Simulation summary

According to PET-OMat-S+D3(BJ) (machine-learned potential), ordered Ge0.5Si0.5O2 (space group Cmmm, no. 65) (ε_biax = -1.5% in the (001) plane) has an E(ε) − E(0) of 5.527 meV per atom and a ⟨σ∥⟩ (tension positive) of -7.022 GPa. At the r2SCAN+rVV10 level, TaWTe4 (space group P-6m2, no. 187) shows a density of states N(E) averaged over approximately EF ± 0.2 eV of 0.490 states/eV per atom. According to PBE0@PBE, Al2AsN (space group Cm, no. 8) has a calculated minimum direct band gap of 3.187 eV. According to revTPSS, CdSnO2 (space group P4/mmm, no. 123) has a density of states N(E) averaged over approximately EF ± 0.2 eV of 0.122 states/eV per atom. According to GGA-PBEsol, TiNbGe2Si2 (space group C2, no. 5) (uniaxial [100] strain of -1%) has a length of lattice vector a of 4.830 Å, a b of 8.420 Å, a c lattice constant of 4.974 Å, a theoretical density of 6.415 g/cm3, a mean distance to the closest neighbouring atom of 2.574 Å and a minimum first-shell coordination distance d_min of Ge of 2.558 Å. At the r²SCAN level, MgZnO2 (space group C2/m) shows a lowest zone-center optical phonon frequency (negative if imaginary) of 129.6 1/cm, an ε∞ (isotropic average) of 3.824 and a long-wavelength index of refraction (isotropic average) of 1.956. At the PET-OMat-S (machine-learned potential) level, Nb3CN2 (space group Immm, no. 71) (remark: without LO-TO splitting) shows a top zone-centre optical mode of 705 1/cm. According to GGA-PBE, HfSe2 (space group P-3m1) (at 2 GPa) has a calculated band gap Eg of 0.00 eV. In the lab, HfSe2 (1T octahedral layered, P-3m1) at ambient pressure shows a band gap of 1.13 eV.